GW (G₀W₀@PBE) run on BGaN4Sc2 (P3m1) finished: calculated energy band gap = 3.4 eV
PBEsol run on magnesium zinc oxide (MgZn3O4) (Pmm2) (remark: doubtful) finished: one-third of the trace of the high-frequency dielectric tensor = 4.473, directionally averaged long-wavelength refractive index = 2.115
HSE06 run on zircon-type scandium(III) phosphate finished: calculated minimum direct band gap = 7.135 eV
PBE+D3(BJ) run on SSeV (P3m1), (0001) in-plane biaxial strain of +1.6%, no out-of-plane cell relaxation finished: net spin moment = 0.2 μB/atom
revPBE run on EuGe2-type barium silicide, (0001) in-plane biaxial strain of -4.5%, no out-of-plane cell relaxation (remark: without LO-TO splitting) finished: maximum zone-center phonon frequency (no LO-TO splitting) = 462 1/cm [experiment: BaSi2 (orthorhombic, Pnma): highest zone-centre phonon 486 cm⁻¹ (film, Raman microscopy)]
PBEsol run on Sr2YInSe5 (Cmc21) finished: cell volume per atom = 27 A^3/atom
PBEsol run on magnesium cadmium zinc oxide (Mg2CdZn3O6) (P3m1), -2.4% equibiaxial strain in (11-20) finished: a-axis length = 3.013 Å, c-axis lattice parameter = 14.67 Å, theoretical density = 6.382 g/cm³, nearest-neighbor distance averaged over all atoms = 2.090 Å, minimum first-shell coordination distance d_min of Mg = 2.060 Å, longest Mg bond length in the first coordination shell = 2.119 Å
LDA run on intermetallic TaAg3 (Pm-3m), uniaxial strain ε = +3% along [111] finished: density of states within about 0.2 eV of the Fermi energy = 1.918 states/eV per atom
r2SCAN run on Ga2AlN2Sb (P3m1) finished: cell volume per atom = 16 A^3/atom
PBE run on intermetallic DyFe2Al (P-3m1) finished: E_f = -0.2 eV atom⁻¹
r2SCAN run on Cd2STe (Cm), +1% equibiaxial strain in (010) finished: cell volume per atom = 30 A^3/atom
PBE run on intermetallic NiFe (R-3m), +0.5% equibiaxial strain in (0001) finished: cell volume per atom = 11 A^3/atom [experiment: unstrained NiFe (P4/mmm): volume 11.49 Å³/atom (diffraction)]